Heusler LiNi2Sn: calculated and measured properties

Volume. Calculations give 13.42 Å³/atom with vdW-DF-cx, 12.91 Å³/atom with SCAN, 13.46 Å³/atom with MACE-MPA-0 (machine-learned potential), 12.94 Å³/atom with PET-OMAD-S (machine-learned potential), 12.95 Å³/atom with PBEsol, 12.48 Å³/atom with LDA, 13.11 Å³/atom with r2SCAN, 13.56 Å³/atom with PBE, 13.43 Å³/atom with PET-OMat-S (machine-learned potential) and 12.97 Å³/atom with r2SCAN+rVV10. In the lab it is 13.25 Å³/atom (diffraction).

Lattice constant a. Calculations give 5.945 Å with r2SCAN, 6.009 Å with PBE and 5.917 Å with PBEsol. In the lab it is 5.963 Å (diffraction).